Simulation summary

With PBEsol, we obtain for a (001)-oriented surface of tetragonal PdAu4Ag4 in #139 (film thickness 6.0 Å) a calculated band-gap energy of 0.00 eV.
With HSE12s, we obtain for LaCoPO in P4/nmm a calculated band-gap energy of 0.00 eV. Measurements on LaCoPO (P4/nmm) find a band gap of 0 eV (metallic, no gap).